{"formula": "Sb2SeTe2", "sg": "R3m, rhombohedral", "case": "-0.5% uniaxial strain along [1-100]", "measured": "unstrained Sb2SeTe2 (alloy, R-3m): band gap = 0.24 eV (300 K, infrared transmission)", "xc": "LDA", "theoretical Eg (direct) [eV]": 0.219}
{"formula": "SnS", "sg": "P4/nmm", "measured": "SnS (herzenbergite, GeS type, Pnma): density = 5.197 g/cm³ (298 K, X-ray diffraction)", "xc": "rev-vdW-DF2", "density [g/cm3]": 4.975, "mean NN distance [angstrom]": 2.741, "a-axis length [angstrom]": 4.894, "unit-cell parameter c [angstrom]": 4.202, "average nearest-neighbor distance at the 4-coordinate S site [angstrom]": 2.741}